Calculated properties

Q: What does DFT-PBEsol give for GeCu₂O₄ in Fddd (+2% biaxial strain parallel to (110), zero out-of-plane strain) (remark: doubtful: it relaxed to a cell whose proportions differ from the given one's by over 8%)?
A: The total magnetic moment per atom is 0.00 μ_B/atom.

Task: estimate the v2-sregTM result for V₂Mn₃Al in P4/mmm (remark: doubtful).
Answer: total magnetic moment per atom 0.51 μ_B/atom

Task: estimate the r2SCAN+SOC result for VFe3 in Pm-3m (+0.5% uniaxial strain along [111]) (remark: doubtful).
Answer: total magnetic moment per atom 1.19 μ_B/atom

Task: estimate the hybrid DFT (HSE06) result for BaCoNiSb2 in I-4m2 (remark: doubtful: it relaxed to a cell whose proportions differ from the given one's by over 8%).
Answer: total magnetic moment per atom 0.40 μ_B/atom

Task: estimate the hybrid DFT (HSE06) result for L12 Fe₃Pt in Pm3̄m ((110) biaxial strain, ε = +1.2%).
Answer: total magnetic moment per atom 2.45 μ_B/atom
When unstrained Fe0.75Pt0.25 (Pm-3m) is measured, the saturation moment per atom is 2.15 μB.

Task: estimate the DFT (r2SCAN) result for Sc3CoAu2 in P4/mmm.
Answer: total magnetic moment per atom 0.09 μ_B/atom

Q: What does HSE12s give for D03 Fe3Ga in Fm-3m?
A: The total magnetic moment per atom is 2.28 μ_B/atom.

Q: What does hybrid DFT (HSE06) give for Rh3Co in Pm-3m?
A: The total magnetic moment per atom is 1.04 μ_B/atom.

Q: What does hybrid DFT (HSE06) give for Eu₃Mg₂Cu₂P₄ in P3̄m1?
A: The total magnetic moment per atom is 1.91 μ_B/atom.

Q: What does LDA+U give for CoBi2O6 in P-31m (+2.4% uniaxial strain along [0001], other dimensions held)?
A: The total magnetic moment per atom is 0.34 μ_B/atom.

Task: estimate the OFR2 result for Heusler MnRu₂Sn (remark: not the ground state).
Answer: total magnetic moment per atom 0.77 μ_B/atom

Task: estimate the optPBE-vdW result for Ti₂VW in Fm3̄m.
Answer: total magnetic moment per atom 0.62 μ_B/atom

Q: What does AM05 give for ScMnPt₂ in I4/mmm (cell parameters taken from TiMnPt₂)?
A: The total magnetic moment per atom is 1.02 μ_B/atom.

Task: estimate the rev-vdW-DF2+SOC result for SrNiMn₂ in R3m (remark: not the ground state).
Answer: total magnetic moment per atom 1.94 μ_B/atom

Q: What does DFT (r2SCAN) give for AgNi₂Ga in P4/mmm (cell parameters taken from PdNi₂Ga)?
A: The total magnetic moment per atom is 0.00 μ_B/atom.

Task: estimate the DFT (r2SCAN) result for MoRu₃Co₂ in P6̄m2.
Answer: total magnetic moment per atom 0.63 μ_B/atom